Simulation summary

DFT-r2SCAN gives Sr2CuGaO3S (P4/nmm) a r2SCAN-calculated ε_inf of 4.89. DFT-r2SCAN gives a neutral Y vacancy in Y4AgS2 (R-3m) (Y-rich) an E_f of 1.76 eV. DFT-HSE06 gives sulvanite-type copper vanadium telluride a computed min. direct gap of 1.34 eV. DFT-HSE06 gives AsSe2 (C2/m) a computed min. direct gap of 0.91 eV. DFT-r2SCAN predicts that Ga5NpRu6 (Cmmm, orthorhombic) has a volume per atom of 14.3 Å³ per atom. r2SCAN+U predicts that Cu8O16SnSr7 (C2, monoclinic) has a compression modulus of 113 GPa. DFT-r2SCAN predicts that a (100) slab of CoSc (Pm-3m, cubic) (nonmagnetic calculation) has a WF of 3.75 eV. derived from HSE06, and from the study of doping limits (r2SCAN, against HSE06's band edges) gives CdGeN2 (Pna21) an energy difference between the n-type and p-type doping limits of 1.95 eV. a Pourbaix diagram (r2SCAN, with tabulated energies of ions and oxides) predicts that MgS3Zn2 (Cmc21, orthorhombic) (pH: 7) has a ΔG_pbx (pH 7, 0 V) of 0.21 eV/atom, an atomic fraction lost to dissolution or gas evolution at pH 7 and 0 V (excluding O and H) of 33 % and a Pilling–Bedworth ratio for the O-containing solids formed at pH 7 and 0 V of 0.0. r2SCAN+rVV10 predicts that a (013) slab of CGa3N3Si (Pm, monoclinic) has a γ_surf of 2.42 J/m^2. DFT-r2SCAN gives CsV3O8 (cesium trivanadate) (P21/m, monoclinic) a density of 3.88 g/cm³, a decomposition energy ΔEd (compound minus competing phases) of -19 meV/atom and a cohesive energy of 5.64 eV/atom. r2SCAN+rVV10 gives a (01-1) slab of Cl6Mg (P-1, triclinic) a γ_surf of 0.22 J/m^2. band alignment in G0W0 (on r2SCAN's bands) predicts that the (110) surface of antiperovskite Ca3BiN (Pm-3m) (remark: about 1.0 eV less on a face of like energy) has a G₀W₀ CBO vs. InP at the lowest-energy facet of 3.42 eV. DFT-r2SCAN predicts that a dilute Cu impurity in MgSnZr6 (P-6m2, hexagonal) has a solution enthalpy ΔH_sol of copper of 0.37 eV, an enthalpy of solution of Cu at saturation of 0.76 eV, a Cu impurity relaxation volume Ω_rel of -9.5 Å^3 and a ΔH_sol(saturation) − ΔH_sol(elemental reference) of 0.38 eV. MS2 predicts that Y3Zn7Ga4 (C2/m) has an E_f of -0.48 eV/atom. DFT-PBEsol gives Sc8Te (I4/mmm, tetragonal) (face: (1 1 0)) a minimum surface energy among terminations of the (110) plane of 0.85 J/m^2 and a work function of the most stable (110) termination of 3.05 eV. r2SCAN, against HSE06's band edges gives interstitial Ni in Cu2CdSnSe2S2 (C2) a donor level below the CBM of 0.24 eV and a distance of the deepest charge transition level from the closer band edge of 0.24 eV. r2SCAN+rVV10 gives Sb2Sc5 (Cmcm, orthorhombic) (remark: the magnetic order is undecided) a largest site-resolved magnetic moment of 0.30 μB, a magnetization of 0.03 T, a magnitude of the spin polarization at the Fermi level of 12 % and an E(lowest non-FM order) − E(FM) of -1 meV per magnetic atom. DFT-r2SCAN predicts that Dy3OsSi3 (C2/m, monoclinic) has a density of 8.98 g/cm³, a decomposition energy ΔEd (compound minus competing phases) of 1 meV/atom and a DOS at the Fermi level of 0.44 per eV per atom. r2SCAN+rVV10 predicts that In2OSc6 (Fm-3m, cubic) has a largest site-resolved magnetic moment of 0.29 μB, a magnetization of 0.25 T, a magnitude of the spin polarization at the Fermi level of 73 % and an E(lowest non-FM order) − E(FM) of 15 meV per magnetic atom. DFT-r2SCAN gives Mg2B (P-3m1) an E_f of -0.08 eV/atom. HSEsol predicts that Br24Cl12Cs12CuPb11 (P-1, triclinic) (remark: the magnetic order is undecided) has a largest site-resolved magnetic moment of 0.61 μB and a magnetization of 0.01 T. r2SCAN+rVV10 predicts that Bi2Sr (P21/m, monoclinic) has a volume per atom of 33.8 Å³ per atom. the study of a defect in HSE06 (in r2SCAN's lattice) predicts that Mo on Zr's site in Hf7ZrO16 (P-1) has a donor level below the CBM (HSE06) of 3.09 eV, an acceptor transition level of the defect above the valence band maximum (HSE06) of 3.85 eV and a distance of the deepest charge transition level from the closer band edge, calculated with HSE06 of 2.54 eV. DFT-r2SCAN gives Zr5N2 (C2/c) an E_surf for the lowest-energy termination of the most easily formed face of 1.76 J/m^2 and a work function ϕ of the energetically favoured termination of the easiest-to-form crystal face of 3.65 eV. DFT-r2SCAN predicts that a (21-37) slab of Au6Pd (R-3m, rhombohedral) has a WF of 5.14 eV. the study of adsorption in BEEF-vdW (on RPBE's structures) predicts that a (100) slab of cubic zirconium mononitride (slab: large) has a BEEF-vdW ensemble standard deviation of the CO adsorption energy of 0.17 eV. DFT-HSE06 gives CaNb3O6 (Immm) an E_f of -2.73 eV/atom. DFT-r2SCAN gives VMnFe4Si2 (P4/mmm) a density of 7.16 g/cm³, a decomposition energy ΔEd (compound minus competing phases) of 44 meV/atom, a cohesive energy of 4.76 eV/atom and a DOS at the Fermi level of 0.39 per eV per atom. DFT-HSE06 gives Cd2MgSe4Zn (I-4, tetragonal) a volume per atom of 26.7 Å³ per atom. DFT-r2SCAN gives La3Mg3Ru2 (C2/m, monoclinic) an E_f of -0.20 eV/atom. the study of doping limits (r2SCAN, against HSE06's band edges) gives Cd3S4Zn (Pmn21, orthorhombic) a Fermi-level limit for hole doping, measured upward from the top of the valence band of -0.13 eV and an n-type pinning energy below the CBM of -0.641 eV.